Computed values

compound, symmetry, system, method, remark, magnetization M [μB per atom], measured
Mg3NiO4, "Cmmm, #65", -, PBEsol, -, 0.0, -
FePbTeO6, "P312, #149", -, r2SCAN, doubtful, 0.2, -
Fe3Ni2, P4/mmm, -, HSE06, doubtful: it relaxed to a cell whose proportions differ from the given one's by over 8%, 2.3, "Fe0.6Ni0.4 (alloy, Fm-3m): saturation moment per atom 1.673 μB (5 K, SQUID magnetometry)"
Mn4OsGa, "C2/m, #12", -, optPBE-vdW, doubtful, 0.3, -
LiFeO2, I41/amd, spins 90° spiral, LDA, -, 0.0, -
Co2CuIn2, "I4/mmm, #139", "[100] axis strained by +2.4%, remaining dimensions unchanged", PBEsol, -, 0.6, -
Fe2Co9Pd, P3m1, -2% uniaxial strain along [0001], PBEsol, -, 1.6, -
SrMoF6, R-3, -, vdW-DF-C09, -, 0.2, -
Eu2In6Cd, "P-3m1, #164", -, HSE06, -, 1.6, -
Co4InNi, P-6m2, -, LDA, -, 1.1, -
ScNiO3, "Pnma, #62", AFM stacking of FM (010) layers, HSE06, -, 0.0, -
CrGa, "Fd-3m, #227", -, HSE06, -, 0.0, -